How well do first-principles methods describe CuGaTe2 (I-42d)?

Lattice thermal conductivity at 300 K: measured: 8 W/(m K) (thermal conductivity, polycrystal, 295 K, laser flash with Dulong-Petit heat capacity) | calculated: Boltzmann equation in PET-MAD, on a structure that the potential relaxed and DFT didn't, by the Boltzmann equation in a learned potential 12.16 W/(m K)